formula  space group  case  functional  bulk modulus [GPa]  experimental value
rock salt CdS  -  -  revPBE  79  CdS (hexagonal, P63mc): bulk modulus 59 GPa (293 K, polycrystal average from single-crystal data)
MoAl3  I4/mmm  -  MACE-MPA-0 (machine-learned potential)  152  -
PbV2SnO6  Fm-3m  -  PET-OMat-S (machine-learned potential)  165  -
HgZn2SeTe2  P3m1  -  Stillinger-Weber (force field)  56  -
TaAs  I41md  -  MACE-MPA-0 (machine-learned potential)  200  -
Cu2InAlO4  P2/m  -  DFT (PBEsol)  155  -
HfGeO4  C2/m  -  SevenNet-0 (machine-learned potential)  142  HfGeO4 (I41/a): bulk modulus 242 GPa
HfRuPdSi2  I-4m2  -  PET-OMat-S (machine-learned potential)  181  -
PtCo3CuAl3  P4mm  -  PET-OMat-S (machine-learned potential)  175  -
RbVFeO6  Imma  -  PET-OMat-S (machine-learned potential)  84  -
Ge7Si  P3m1  -  GFN1-xTB (tight binding)  69  -
InAl5P6  Cm  -  GFN1-xTB (tight binding)  69  -
Si5Ge3  P-43m  -  r2SCAN meta-GGA  88  -
InGa4AlN6  Cm  -  MACE-MPA-0 (machine-learned potential)  155  -
WNbMo2  Imm2  -  PET-OMat-S (machine-learned potential)  243  -
Zr2N2O  I4/mmm  -  DFT (PBE)  148  -
Hg6Se5Te  P3m1  -  Stillinger-Weber (force field)  49  -
MoAl5  P6322  -  DFT (PBE)  120  -
RuCu3  Pmmm  -  PET-OMat-S (machine-learned potential)  166  -
rock salt ZrN  Fm-3m  -  DFT (PBEsol)  270  bulk modulus 216 GPa (single crystal, from measured single-crystal elastic constants)
CdHgCu2S4  P3m1  -  PET-OMat-S (machine-learned potential)  62  -
wurtzite HgTe  -  lattice fixed to that of CdTe  DFT (PBEsol)  44  unstrained HgTe (zincblende, F-43m): bulk modulus 43 GPa
DyTlSeTe  R3m  -  MACE-MPA-0 (machine-learned potential)  32  -
Ta2VN3  R32  -  DFT-LDA  376  -
PbCdSe2  R-3m  -  DFT (PBEsol)  62  -
InAl5N5As  P3m1  -  DFT (PBEsol)  138  -
TiTaN  Cmmm  -  PET-OMat-S (machine-learned potential)  238  -
LiCo2Sn  Fm-3m  -  DFT (PBEsol)  143  -
HgCd3S3Se  P3m1  -  Stillinger-Weber (force field)  61  -
Mg3ZnN  Pm-3m  -  PET-OMat-S (machine-learned potential)  74  -
KRbBi2F8  P2/m  -  SevenNet-0+D3(BJ) (machine-learned potential)  46  -
TiFePdSi2  I-4m2  -  PET-OMat-S (machine-learned potential)  163  -